Compound & Space group & Case & Method & Result & lab value \\
\hline
cubic Ga2Au & Fm-3m, No. 225 & +1.5% (001) biaxial strain & GGA-PBEsol & DOS near E_F (about ±0.2 eV) 0.314 states/eV per atom; average electron speed at the Fermi level 11.06 10⁵ m/s; Drude ħω_p (rms average over x, y and z) 7.667 eV; unscreened plasma energy in the basal plane 7.788 eV; Drude ħω_p (c-axis component) 7.418 eV; bulk resistivity × MFP, directional mean 10.17 10⁻¹⁶ Ω m² & - \\
Au & - & +3% (110) biaxial strain, out-of-plane dimension fixed & PBE+SOC & DOS near E_F (about ±0.2 eV) 0.305 states/eV per atom; average electron speed at the Fermi level 12.74 10⁵ m/s & - \\
Cu3OI & Pm-3m & - & r2SCAN meta-GGA & DOS near E_F (about ±0.2 eV) 0.177 states/eV per atom & - \\
Rh & - & at a pressure of 5 GPa & GGA-PBEsol & DOS near E_F (about ±0.2 eV) 1.237 states/eV per atom; average electron speed at the Fermi level 6.320 10⁵ m/s; shear modulus (VRH average) 185.2 GPa; Young's modulus E in the Hill approximation 466.4 GPa; C11 506.6 GPa; C12 230.8 GPa & Rh (Fm-3m) at ambient pressure: shear modulus 154.2 GPa, Young's modulus 372 GPa (298 K), C11 412.6 GPa (single crystal, 300 K), C12 194 GPa (single crystal) \\
rock-salt SnAs & Fm-3m, No. 225 & - & GGA-PBEsol & DOS near E_F (about ±0.2 eV) 0.318 states/eV per atom; average electron speed at the Fermi level 14.88 10⁵ m/s & - \\
Ti2CS & P63/mmc & -1% biaxial strain in the (0001) plane & PW91 & DOS near E_F (about ±0.2 eV) 0.251 states/eV per atom; strain energy 2.958 meV per atom; mean in-plane normal stress in the tension-positive convention -3.809 GPa & - \\
cubic AgCNi3 & Pm-3m, No. 221 & with the lattice vectors of MgCNi3 & DFT-LDA & DOS near E_F (about ±0.2 eV) 0.988 states/eV per atom; maximum atom-resolved spin moment 0.000 μ_B & - \\
hexagonal HfZrC2 & P-6m2, No. 187 & - & r2SCAN meta-GGA & DOS near E_F (about ±0.2 eV) 0.153 states/eV per atom; average electron speed at the Fermi level 6.272 10⁵ m/s; Drude ħω_p (rms average over x, y and z) 4.047 eV; unscreened plasma energy in the basal plane 3.499 eV; Drude ħω_p (c-axis component) 4.965 eV; bulk resistivity × MFP, directional mean 23.02 10⁻¹⁶ Ω m² & - \\
hexagonal NbSiC2 & P63mc, No. 186 & - & r2SCAN meta-GGA & DOS near E_F (about ±0.2 eV) 0.415 states/eV per atom & - \\
211 MAX phase AlNb2C & - & - & r2SCAN meta-GGA & DOS near E_F (about ±0.2 eV) 0.372 states/eV per atom & - \\
Hf2ZrCN2 & P3m1 & - & PW91 & DOS near E_F (about ±0.2 eV) 0.272 states/eV per atom & - \\
cubic SnPt2Hf & Fm-3m, No. 225 & - & MS2 & DOS near E_F (about ±0.2 eV) 0.491 states/eV per atom; average electron speed at the Fermi level 6.411 10⁵ m/s & - \\